{"compound": "AuTi", "system": "(100)-oriented slab, thickness ~14 Å, Cu replacing the outermost Au atoms", "method": "PBEsol+DMFT", "maximum long-time d-shell magnetic moment in the paramagnetic phase [Bohr magnetons]": 0.812, "max. d-shell μ_inst [Bohr magnetons]": 1.833, "quasiparticle mass renormalisation": 1.556}
{"compound": "Cu3Au-type Pt₃Cr", "method": "HSE12s", "D(E) averaged from about 0.4 eV below to about 0.4 eV above EF [states/eV per atom]": 0.809, "spin polarization P close to the Fermi level [%]": 50.40, "maximum atom-resolved spin moment [Bohr magnetons]": 3.632, "measured": "ordered moment = 2.88 μB (for Cr, polarized neutron diffraction)"}
{"compound": "trigonal Cr₅Ba₅O₁₄", "space_group": "P3̄m1, #164", "system": "Ta_Cr (site 3 of 3), substitution level 1/5", "method": "r2SCAN+rVV10", "remark": "not the ground state", "substitution energy E_sub [eV]": -2.83}
{"compound": "orthorhombic Sn₃PdBa₂", "space_group": "Fmmm, #69", "system": "neutral Vac_Ba (next to 4 Pd and 8 Sn), calculated in a cell of 24 atoms", "method": "MS-B86bl", "D(E) averaged from about 0.4 eV below to about 0.4 eV above EF [states/eV per atom]": 0.560}
{"compound": "cubic PtLi₂H₆ (111) surface", "space_group": "Fm3̄m, #225", "system": "3.8 Å thick film", "method": "optB88-vdW", "VBM depth below vacuum [eV]": 6.49}
{"compound": "monoclinic LaSe₂", "space_group": "P2₁/c, #14", "method": "DFT (LDA)", "remark": "doubtful: the gap is so narrow that the bands may be crossed or inverted", "theoretical energy band gap [eV]": 0.02, "measured": "LaSe2 (P21/c): band gap = 1.06 eV (film, optical transmission)"}
{"compound": "monoclinic Co₆NbTi₅", "space_group": "C2/m, #12", "method": "DFT (r2SCAN)", "cell length a [Å]": 7.681, "unit-cell edge length b [Å]": 11.73, "c-axis length [Å]": 4.049}
{"compound": "orthorhombic Ga₄Y (100) surface", "space_group": "Imma, #74", "system": "4.4 Å thick film", "method": "DFT-PBEsol", "workfunction [eV]": 3.81}
{"compound": "HfTi3Al2", "space_group": "P-3m1", "system": "Pb substituting for Al, 1 in 12", "method": "hybrid DFT (HSE06)", "D(E) averaged from about 0.4 eV below to about 0.4 eV above EF [states/eV per atom]": 0.675}
{"compound": "orthorhombic ZrPbO₃", "space_group": "Imma, #74", "system": "Sc_Zr, substitution level 1/6", "method": "DFT (r2SCAN)", "substitution energy E_sub [eV]": 2.18}
{"compound": "MgCd2CuO4", "space_group": "Cmmm", "method": "DFT (LDA)", "remark": "doubtful: it includes the strain energy of another functional's geometry", "energy relative to the composition-weighted average of MgCd₃O₄ and MgCu₃O₄ in their Cmmm forms [meV atom⁻¹]": 82.81}
{"compound": "tetragonal GaZnMg₆", "space_group": "I4/mmm, #139", "system": "Li_Ga, substitution level 1/5", "method": "DFT-PBEsol", "remark": "doubtful", "substitution energy E_sub [eV]": 0.05}
{"compound": "monoclinic Sn₆Mg₅Ca (010) surface", "space_group": "C2/m, #12", "system": "7.2 Å thick film", "method": "rev-vdW-DF2", "D(E) averaged from about 0.2 eV below to about 0.2 eV above EF [states/eV per atom]": 0.514}
{"compound": "monoclinic SnNi₆Sc₄Ge₃", "space_group": "Pm, #6", "method": "DFT-PBEsol", "heat of formation [eV per atom]": -0.67}
{"compound": "monoclinic In₂Ti₃Se₆", "space_group": "C2/m, #12", "method": "DFT-PBEsol", "D(E) averaged from about 0.4 eV below to about 0.4 eV above EF [states/eV per atom]": 0.572}
{"compound": "PtPdAgGa", "space_group": "P4mm", "method": "PET-OMAD-S (machine-learned potential)", "compression modulus [GPa]": 161}
{"compound": "tetragonal Zn₄Pt₂Sr", "space_group": "P4₂/mnm, #136", "system": "neutral Srᵢ, supercell size: 28 atoms, reference: pure elements", "method": "hybrid DFT (HSE06)", "remark": "doubtful: it includes the strain energy of another functional's geometry", "E_f [eV]": 3.88}
{"compound": "Au6CuIn2", "space_group": "P42/mnm", "system": "(110) surface, 12.5 Å film", "method": "DFT (r2SCAN)", "workfunction [eV]": 4.71}
{"compound": "ScZr4In", "space_group": "C2/m", "system": "Hf substituting for Sc, 1 in 6", "method": "SevenNet-l3i5 (machine-learned potential)", "substitution energy E_sub [eV]": 0.22}
{"compound": "tetragonal AlIn₄Mg₅", "space_group": "P4/mmm, #123", "method": "MS-PBEl", "D(E) averaged from about 0.2 eV below to about 0.2 eV above EF [states/eV per atom]": 0.364}
{"compound": "tetragonal CuPdHf (110) surface", "space_group": "I4mm, #107", "system": "7.1 Å thick film", "method": "DFT (r2SCAN)", "mean nearest-neighbour distance [Å]": 2.671, "film thickness measured between the outermost atomic centers [Å]": 4.781, "separation of the closest pair of atoms [Å]": 2.631}
{"compound": "tetragonal Ta₂Si", "space_group": "I4/mcm, #140", "system": "Mn_Si, substitution level 1/8", "method": "vdW-DF3-opt2", "D(E) averaged from about 0.4 eV below to about 0.4 eV above EF [states/eV per atom]": 0.630}
{"compound": "Sn2Ge3SiN8", "space_group": "Imm2", "system": "neutral Sn vacancy, 28-atom cell", "method": "DFT-PBEsol", "remark": "doubtful: the result may have an error that comes from the set-up or the analysis", "maximum atom-resolved spin moment [Bohr magnetons]": 0.215}
{"compound": "tetragonal Al₅Ni₄Ti (110) surface", "space_group": "P4/mmm, #123", "system": "8.0 Å thick film", "method": "DFT (r2SCAN)", "E_surf [J/m^2]": 1.79}